Calculated properties

Within r²SCAN, cubic PbTiO3 (Pm-3m) is found to have a formation energy of -2.52 eV per atom. In experiments on PbTiO3 (P4mm), the formation enthalpy is -1195 kJ/mol (298 K). Within PBEsol, Zr2WMoN4 (Cm) (+0.5% biaxial strain in the (001) plane) is found to have a density of states within about 0.2 eV of the Fermi level of 0.297 states/eV per atom, an energy relative to the unstrained cell of 1.083 meV/atom and a mean in-plane stress, positive in tension of 3.224 GPa. H2NiO2 (P-3m1) ((0001) plane strained biaxially by -0.75%) was studied in vdW-DF-C09, where its largest spin moment on one atom equals 1.580 μB, its energy relative to the unstrained cell equals 0.545 meV/atom and its mean in-plane stress, positive in tension equals -1.586 GPa. Experimentally, unstrained H2NiO2 (beta, brucite type, P-3m1) has an ordered moment of 2 μB (powder, for Ni, neutron diffraction). Within MACE-MPA-0 (machine-learned potential), Ta2Sn (P63/mmc) is found to have a volume of 19.0 Å³ per atom. Ni3Cu2Al5 (P4/mmm) (+1.5% uniaxial strain along [110]) was studied in PBE, where its volume equals 12.6 Å³ per atom. Within PBEsol, SnC3O8 (C2) is found to have a volume of 9.4 Å³ per atom. Within HSE06, ZrPN3 (Amm2) (at the lattice parameters of TiPN3) is found to have a calculated smallest direct gap of 1.942 eV. Within PBE, NiCoMoSi6 (I4mm) ((001) plane strained biaxially by +1.5%) is found to have a density of states within about 0.2 eV of the Fermi level of 0.344 states/eV per atom, an energy relative to the unstrained cell of 3.970 meV/atom and a mean in-plane stress, positive in tension of 3.144 GPa. Mo2Se3Te (P3m1) (+1.5% biaxial strain in the (0001) plane, other dimensions held) was studied in LDA (VWN) (remark: doubtful), where its mean electron effective mass equals 0.57 electron masses. Within r²SCAN+rVV10, ReMoSe3Te (P3m1) (external pressure of 6 GPa) is found to have a density of states within about 0.2 eV of the Fermi level of 0.378 states/eV per atom, a spin polarisation near the Fermi level of 60.16 % and a largest spin moment on one atom of 0.854 μB. ordered SnS0.25Se0.75 (Cm) was studied in rVV10 (remark: doubtful: the k-mesh, or the interpolation on it, may be too coarse), where its density equals 5.545 g/cm³, its mean distance to the nearest neighbour equals 2.916 Å, its lattice constant a equals 8.539 Å, its lattice constant b equals 8.507 Å, its lattice constant c equals 12.98 Å and its β of the conventional cell equals 109.2 °. ordered W0.5Mo0.5Co (Cmmm) (at the lattice parameters of TaMoCo2) was studied in LDA, where its net magnetic moment equals 0.00 μB per atom. Co (Fm-3m) was studied in PBEsol, where its density of states within about 0.2 eV of the Fermi level equals 1.139 states/eV per atom, its mean Fermi velocity equals 3.766 10⁵ m/s, its spin polarisation near the Fermi level equals -74.10 %, its shear modulus (Hill average) equals 114.5 GPa, its Young's modulus (Hill average) equals 296.5 GPa and its elastic constant C11 equals 331.0 GPa. Experimentally, it has a Young's modulus of 199.7 GPa (β (fcc), 298 K) and a C11 of 225 GPa (298 K). Experimentally, Co (hcp (A3), P63/mmc) has a shear modulus of 79.92 GPa. Within PBEsol, an ultrathin sheet of Pt3Se4Te2 (in-plane strain: +1%, biaxial) (remark: doubtful) is found to have a work function of 4.84 eV. ZnHg4SeTe4 (R3m) was studied in PBEsol0, where its calculated smallest direct gap equals 0.521 eV. PtZrHfSe6 (P3m1) was studied in PBE+D3(BJ), where its density of states within about 0.2 eV of the Fermi level equals 0.131 states/eV per atom. Within revPBE+D3(BJ), AlGaIn3Sb5 (Cm) (remark: doubtful: it includes the strain energy of another functional's geometry) is found to have a formation energy of -0.02 eV per atom. SnCdZn2O4 (P4mm) was studied in PBE+D3, where its formation energy equals -0.95 eV per atom. WO3 (P-42_1m) (+1.5% [110] uniaxial strain, lateral dimensions fixed) was studied in PBEsol, where its lowest optical phonon at the zone centre (negative if imaginary) equals 57.92 cm⁻¹. Within PET-MAD-S 1.6 (machine-learned potential), ScGaAl2N4 (P-42m) (+0.8% biaxial strain in the (001) plane) is found to have a volume of 11.7 Å³ per atom. Within SevenNet-0 (machine-learned potential), Zr2SrPbO6 (P4mm) is found to have a formation energy of -2.84 eV per atom. Within PBE, NbRuSr2O6 (I4/m) ((001) plane strained biaxially by -0.8%) is found to have a density of states within about 0.2 eV of the Fermi level of 0.315 states/eV per atom, a spin polarisation near the Fermi level of -83.15 % and a largest spin moment on one atom of 0.794 μB. Within PET-OMAD-S (machine-learned potential), Hg6S3Te2Se (P31m) is found to have a formation energy of -0.14 eV per atom. Within PBEsol, ordered Cd0.25Mg0.75Te (Cm) is found to have a bulk modulus of 38 GPa. Within SevenNet-0 (machine-learned potential), NaYF4 (R-3m) is found to have a shear modulus (Hill average) of 28.47 GPa, a Young's modulus (Hill average) of 71.89 GPa, an elastic constant C11 of 120.5 GPa, an elastic constant C12 of 45.39 GPa, an elastic constant C13 of 24.26 GPa and an elastic constant C33 of 60.11 GPa. Within PBE, zinc-blende GaN (F-43m) (+0.75% uniaxial strain along [111]) is found to have a static dielectric constant of 11.1. Measurements on unstrained GaN (zincblende, F-43m) find a static permittivity of 9.3. SiO2 (P6222) (-2.4% uniaxial strain along [1-100]) was studied in PBEsol, where its mean transverse strain equals 0.774 %. VSbS3 (P3m1) was studied in rev-vdW-DF2, where its density equals 3.874 g/cm³, its mean distance to the nearest neighbour equals 2.420 Å, its lattice constant a equals 3.819 Å, its lattice constant c equals 9.123 Å and its mean distance from the V site to its 4 nearest neighbours equals 2.306 Å. Ti (Im-3m) was studied in WC, where its density of states at the Fermi level equals 2.039 states/eV per atom and its mean Fermi velocity equals 3.157 10⁵ m/s. BiNaTe2 (Fdd2) was studied in PBEsol, where its volume equals 31.8 Å³ per atom. Mo2Ru5Co (Amm2) (+2% biaxial strain in the (010) plane) was studied in MACE-MPA-0 (machine-learned potential), where its volume equals 14.4 Å³ per atom. Within r²SCAN, MoHfTi2C4 (C2/m) (uniaxially strained by -1.2% along [010]) is found to have a longest distance from Hf to its first shell of neighbours of 2.250 Å and a mean transverse strain of 0.265 %.